| crystal | symmetry | system | experimental value | method | remark | result |
|---|---|---|---|---|---|---|
| Ti2Ag2ZnF14 | C2/m | - | - | GGA-PBEsol | - | enthalpy of formation -2.48 eV/atom |
| NaPbMnH₆ | F-43m, #216 | - | - | BEEF-vdW | - | density of states N(E) averaged over approximately EF ± 0.2 eV 0.402 states/eV per atom; spin polarization ratio near the Fermi energy -100 %; maximum local spin moment 2.162 μ_B |
| BiAlB2O6 | C2 | - | - | PBE0@PBE | - | theoretical band-gap energy 6.35 eV |
| PuGa2 | P6/mmm | - | - | r²SCAN | doubtful; without LO-TO splitting | ω_max(Γ) 221 cm^-1 |
| LuScO3 | R3m | - | - | B3LYP | - | theoretical band-gap energy 4.93 eV |
| chalcopyrite copper aluminum selenide | - | +1.5% (100) biaxial strain | unstrained CuAlSe2 (I-42d): volume 21.54 Å³/atom (diffraction) | LDA | - | V/N 21.4 Å3/atom |
| NiCu8In5 | Amm2 | - | - | GGA-PBEsol | - | density of states N(E) averaged over approximately EF ± 0.4 eV 0.292 states/eV per atom |
| Mg2LiAlSe4 | I-42m | - | - | GGA-PBEsol | - | lowest q = 0 optical phonon frequency ν_opt (minus sign if imaginary) 71.95 cm^-1; average high-frequency dielectric constant 4.875; mean long-wavelength refractive index 2.208; optical birefringence (extraordinary minus ordinary) 0.027 |
| Mn₆NiBi₂ | P-62m, #189 | - | - | HISS | - | density of states N(E) averaged over approximately EF ± 0.2 eV 0.149 states/eV per atom; maximum local spin moment 4.605 μ_B |
| NbPd2 | Immm | - | - | r²SCAN | - | density of states N(E) averaged over approximately EF ± 0.2 eV 0.592 states/eV per atom; ⟨vF⟩ 5.687 10⁵ m/s |
| NbWMoS₆ | Cm, #8 | - | - | r2SCAN+rVV10 | - | density 5.659 g/cm^3; mean nearest-neighbour distance 2.410 Å; unit-cell parameter a 12.30 Å; unit-cell parameter b 3.240 Å; lattice constant c 9.639 Å; lattice angle β of the conventional cell 120.3 degrees |
| CeCu₂Pb₂ | I4/mmm, #139 | - | - | GGA-PBEsol | - | density 10.22 g/cm^3; mean nearest-neighbour distance 2.773 Å; unit-cell parameter a 4.445 Å; lattice constant c 11.22 Å; average Pb-site bond length (5 nearest neighbors) 2.662 Å |
| perovskite rubidium calcium hydride | - | - | - | PBEsol+D3(BJ) | - | hole effective mass mh* harmonically averaged over directions 1.126 m0 |
| MgHgTe2 | Pmn21 | -0.75% uniaxial strain along [010] | - | TPSSh | - | theoretical band-gap energy 1.28 eV |
| Sn₂MgO₃ | Pmn2₁, #31 | +2% (001) biaxial strain | - | HSE | - | theoretical Eg (direct) 2.256 eV; hole effective mass mh* harmonically averaged over directions 0.604 m0; median of the optical transition energies 4.987 eV |
| CrB-type YGe | - | - | - | optB88-vdW | - | V/N 22.9 Å3/atom |